Simulation summary

[r2SCAN] In2MnZr2Se6 [No. 12], (110) facet, 10.9 Å film: maximum local spin moment = 4.423 μ_B
[PBEsol+SOC] ilmenite NiTiO3 [R-3] (remark: not the ground state): maximum local spin moment = 1.501 μ_B, magnitude of the largest atomic orbital magnetic moment = 0.144 μ_B [experiment: ordered moment 2.25 μB (powder, for Ni, neutron diffraction)]
[r2SCAN] SrCoSeO6 [P312], neutral Sr interstitial, 27-atom cell: maximum local spin moment = 2.995 μ_B
[rVV10] VP2S6 [R3], sheet, 2 layers: maximum local spin moment = 1.170 μ_B
[HSE06] K2NaCuF6 [Fm-3m] (remark: not the ground state): maximum local spin moment = 1.248 μ_B
[HSE06+D3(BJ)] Mo2VSe5Te [No. 8], atomically thin sheet, 1 layer: maximum local spin moment = 1.252 μ_B
[vdW-DF-C09] Sb13SeTe21 [No. 146] (remark: doubtful: the moment doesn't fit the electron count, so bands are partly filled on this k-mesh): maximum local spin moment = 0.128 μ_B
[PBEsol] CdNiF4, (010)-oriented film, about 10 Å thick ({110} on the underlying tetragonal axes), with Cl for the outermost F: maximum local spin moment = 1.672 μ_B
[HISS] MnNi14As [P4/mmm]: maximum local spin moment = 4.055 μ_B
[PBEsol] NdH2O2Cl [P21/m]: maximum local spin moment = 2.900 μ_B
[r2SCAN] BaRuO4 [No. 14]: maximum local spin moment = 0.918 μ_B
[r2SCAN] HfNb2Cr2N5 [R3m], Mo substituting for Cr (site 1 of 2), 1 in 8: maximum local spin moment = 2.410 μ_B
[optB88-vdW+U] Mg2CeSi2 [P4/mmm]: maximum local spin moment = 0.493 μ_B
[PBEsol] SrBi2SnO6 [No. 146], neutral Bi vacancy defect (Vac_Bi) (site 1 of 2), 30-atom cell: maximum local spin moment = 0.112 μ_B
[r2SCAN] CsScMnBr6 [No. 149], (11-20) facet, 3.4 Å film: maximum local spin moment = 4.441 μ_B
[DD-RSH-CAM] AlVO4 [No. 30], Br on the O site (Br_O) (next to 2 Al and 1 V), 1 in 16 (remark: doubtful: differences from other cells or methods may come from unequal k-meshes, smearings or other settings): maximum local spin moment = 0.830 μ_B
[HSE06] Sr4HgPb2 [No. 166], Sc on the Sr site (Sc_Sr) (7-fold site), 1 in 16: maximum local spin moment = 0.126 μ_B
[HSE12] MgCd2SSe2 [No. 156], Bi on the Se site (Bi_Se) (next to 3 Cd and 3 Mg), 1 in 18: maximum local spin moment = 0.287 μ_B
[HSE06] KGdTe4 [No. 125], (100) facet, 13.5 Å film: maximum local spin moment = 7.102 μ_B
[HSE03] PdFeTe2 [No. 164]: maximum local spin moment = 3.256 μ_B
[HSEsol] Cs3ReO4 [No. 44], As on the O site (As_O) (5-fold site), 6.25% As (remark: doubtful: differences from other cells or methods may come from unequal k-meshes, smearings or other settings): maximum local spin moment = 0.378 μ_B
[r2SCAN+D4] AgPS4 [No. 2], neutral S vacancy defect (Vac_S) (site 2 of 4), 36-atom cell: maximum local spin moment = 0.000 μ_B
[TASK] MoZnInF6 [P312]: maximum local spin moment = 2.704 μ_B
[HSE12s] layered perovskite Sr2VO4, (100) facet, 3.8 Å film: maximum local spin moment = 0.830 μ_B